Calculated properties

Experimentally, unstrained FeAl (Pm-3m) has an ordered moment of 0 μB (for Fe). MN15-L gives CsCl-type iron monoaluminide (+3% shear strain between [001] and [110]) a density of states within about 0.2 eV of the Fermi energy of 1.164 states/eV per atom, an average electron speed at the Fermi level of 3.202 10⁵ m/s, a spin polarization P close to the Fermi level of -78.53 % and a largest atomic spin magnetic moment of 2.417 Bohr magnetons.

LDA (VWN) predicts that Co2PtPd [P4/mmm] (spins ferromagnetic) has a density of states within about 0.4 eV of the Fermi energy of 1.256 states/eV per atom, a spin polarization P close to the Fermi level of -59.84 % and a largest atomic spin magnetic moment of 1.876 Bohr magnetons.

PET-OMat-S (machine-learned potential) predicts that Nb8Fe [Fmmm] (at 4 GPa) has an atomic volume of 17 Å³ per atom.

DFT (r2SCAN) predicts that TlSe-type In0.5Ga0.5Te (-1% biaxial strain in the (100) plane) has an atomic volume of 31 Å³ per atom.